LiNbO3-type ZnTiO3 by SevenNet-l3i5 (machine-learned potential) -> ΔH_f -2.36 eV per atom; vs experiment: ZnTiO3 (R-3): formation enthalpy = -309.1 kcal/mol (298 K)
Li2TaNbO6 (R-3) by vdW-DF (remark: without LO-TO splitting) -> highest phonon wavenumber at q = 0 (without LO–TO splitting) 851 cm^-1
YAl3O6 (C2/m) by MACE-MPA-0 (machine-learned potential) (remark: without LO-TO splitting) -> highest phonon wavenumber at q = 0 (without LO–TO splitting) 843 cm^-1
ZrWO5 (Pm) by LAK -> theoretical E_g (direct) 1.377 eV
Ga4Te2SeS (P3m1), P3m1 order with 12% unlike pairs by LDA -> ΔH_f -0.42 eV per atom
AlB3N4 (P-43m), +1.5% uniaxial strain along [111] by HSE06@PBE -> theoretical energy band gap 4.94 eV
BaCo2AsPO8 (R3), -3% biaxial strain in the (0001) plane by LDA -> magnetic moment per atom 0.46 μB per atom
SmSbTe (P4/nmm), +1.5% shear strain between [110] and [001] by WC -> average DOS within approximately ±0.2 eV of the Fermi level 2.691 states/eV per atom, spin polarisation of the electronic states near the Fermi level 82.03 %, maximum atom-resolved spin moment 5.455 μ_B
Au3CdSn (P3m1), +2.4% shear strain between [11-20] and [0001] by PBEsol -> average DOS within approximately ±0.2 eV of the Fermi level 0.287 states/eV per atom, strain energy 0.996 meV atom⁻¹, shear stress 0.608 GPa
Cd4HfSnO8 (P2/m), at 5 GPa by r2SCAN -> theoretical energy band gap 1.63 eV
Ag2PdSn (P3m1), on the lattice of Ag2CuSn by PBEsol -> average DOS within approximately ±0.2 eV of the Fermi level 0.310 states/eV per atom
Cs2HF (R-3m), -1.2% uniaxial strain along [0001] by PBE -> average volume per atom 30.5 Å³ per atom
ScZn3CrO6 (R3m) by PBE+U -> magnetic moment per atom 0.27 μB per atom
diamond-structure Pb (Fd-3m) by LAK -> average volume per atom 46.5 Å³ per atom; vs experiment: Pb (Fm-3m): volume = 30.32 Å³/atom (diffraction)
FeNiB2 (Amm2), +1.5% shear strain between [001] and [010] by WC -> average DOS within approximately ±0.2 eV of the Fermi level 0.448 states/eV per atom, mean carrier speed at the Fermi energy 3.056 10⁵ m/s, spin polarisation of the electronic states near the Fermi level 6.59 %, maximum atom-resolved spin moment 0.947 μ_B
LuGaO3 (P63/mmc), -3.6% uniaxial strain along [1-100] by PBE -> theoretical energy band gap 2.43 eV
Mo4S3Te5 (Pm) by r²SCAN+D3(BJ) -> average volume per atom 23.7 Å³ per atom
TiWTaC3 (C2/m) by PET-OMat-S (machine-learned potential) -> bulk modulus 302 GPa
HfZrO4, two-dimensional (2D) nanosheet by PBE -> VBM depth below vacuum 7.82 eV
ScBiAl2O6 (P-3m1) by PBEsol -> lowest ω_opt(Γ) (< 0 if imaginary) 75.79 cm^-1
Pb2CdSeTe2 (P-3m1) by r²SCAN+SOC (remark: doubtful: the gap is so narrow that the bands may be inverted) -> effective mass of electrons 0.20 mₑ
AuBiSbCl (R3m), at 1 GPa by PET-OMat-S (machine-learned potential) -> average volume per atom 33.0 Å³ per atom
PbSi2CGe2 (P3m1) by PBE -> D_calc 6.133 g/cm3, mean NN distance 2.305 angstrom, lattice parameter a 3.251 angstrom, unit-cell edge length c 12.44 angstrom, average distance from the Pb site to its 4 nearest neighbors 3.229 angstrom
FeRhPtAl (Pmmm) by LDA -> magnetic moment per atom 0.93 μB per atom